DFT results

ordered La4PtSeTe0.5S1.5 (space group C2/m), (100) plane strained biaxially by -0.75% by hybrid DFT (HSE06) -> computed bandgap energy 0.00 eV
CaAuGa6 (space group P4/mmm), -3% biaxial strain in the (001) plane by DFT (r2SCAN) -> computed bandgap energy 0.00 eV
Ti4CoCu3 (space group Pmm2) by DFT (r2SCAN) -> computed bandgap energy 0.00 eV
BaSi4O9 (space group C2) by DFT (r2SCAN) -> computed bandgap energy 5.09 eV
ordered Cd0.5Mg0.5Se (space group Pmmn), lattice fixed to that of PbMgSe2 by vdW-DF3-opt2 (remark: doubtful: the gap is so narrow that the bands may be crossed or inverted) -> computed bandgap energy 0.07 eV
sodium thiochromite (NaCrS2) (space group P-3m1), lattice fixed to that of NaCrSe2 by hybrid DFT (HSE06) -> computed bandgap energy 2.23 eV
TiNiGe4 (space group F222) by hybrid DFT (HSE06) -> computed bandgap energy 0.00 eV
Na2LaSbTe3S (space group Pm) by GW (G0W0@r2SCAN) -> computed bandgap energy 1.88 eV
Co2AlGa2 (space group P-3m1), lattice fixed to that of Co2AlSi2 by r2SCAN+rVV10 -> computed bandgap energy 0.00 eV
HfGeSn2Se8 (space group P-1) by rev-vdW-DF2 -> computed bandgap energy 0.00 eV
MnCo3Al2 (space group P-3m1), uniaxial ε_[0001] = +3%, ε⊥ = 0 by DFT (PBEsol) -> computed bandgap energy 0.00 eV
Ta2Ge (space group I4/mmm) by hybrid DFT (HSE06) -> computed bandgap energy 0.00 eV [observed: Ta2Ge (phase not stated): band gap 0 eV (a metal, no gap)]
KNiAu3C6N6 (space group P312) by PBEsol+DMFT -> computed bandgap energy 1.88 eV
SiCl2F3I (space group Cmce) by r2SCAN+D4+SOC -> computed bandgap energy 2.58 eV
C4H10N4O2 (space group P21/c) by HSE06+D3 -> computed bandgap energy 5.82 eV
CsY5S8 (space group C2/m), lattice fixed to that of CsIn5S8 by hybrid DFT (HSE06) -> computed bandgap energy 2.80 eV
L12 CrPt3 by DFT (PBEsol) -> computed bandgap energy 0.00 eV
Zr2WTi2C5 (space group R-3m), P = 12 GPa by HSE12s -> computed bandgap energy 0.00 eV
MnCoHfSi2 (space group I-4m2) by hybrid DFT (HSE06) -> computed bandgap energy 0.00 eV
Mg5Zr3 (space group I4/mmm), -3% biaxial strain in the (001) plane by hybrid DFT (HSE06) -> computed bandgap energy 0.00 eV
CdHg3S4 (space group P-43m), +1.5% biaxial strain in the (110) plane by r2SCANh -> computed bandgap energy 0.63 eV
ordered PbS0.25Se0.75 (space group R-3m) by hybrid DFT (HSE06) -> computed bandgap energy 0.82 eV
BeAg2HfS4 (space group I-42m) by hybrid DFT (HSE06) -> computed bandgap energy 2.90 eV
Mo3ReSe4Te4 (space group Pm), uniaxial ε_[010] = +1%, ε⊥ = 0 by r2SCAN+rVV10 -> computed bandgap energy 0.00 eV
MgZn2Cl6 (space group C2/m) by PBE0 -> computed bandgap energy 6.67 eV
cadmium metastannate (CdSnO3) (space group R-3), P = 10 GPa by GW (G0W0@r2SCAN) -> computed bandgap energy 3.19 eV [observed: CdSnO3 (ilmenite, R-3) at ambient pressure: band gap 3.07 eV]
rhombohedral boron nitride, +3% [1-100]/[11-20] shear strain by hybrid DFT (HSE06) -> computed bandgap energy 5.25 eV [observed: unstrained BN (3-layer polytype, R3m): optical gap 5.95 eV (8 K, micro-photoluminescence)]
Sn2BiSbTe5 (space group Cmc21) by DFT (PBEsol) -> computed bandgap energy 0.00 eV
γ-manganous sulfide, P = 6 GPa by DFT (PBEsol) (remark: not the ground state) -> computed bandgap energy 0.00 eV
LaTlS2 (space group R-3m) by hybrid DFT (HSE06) -> computed bandgap energy 2.74 eV
HfPd3Si5 (space group Imm2) by LAK -> computed bandgap energy 0.00 eV
ordered TiS0.4Se0.8Te0.8 (space group P3m1) by PBEsol+DMFT -> computed bandgap energy 0.00 eV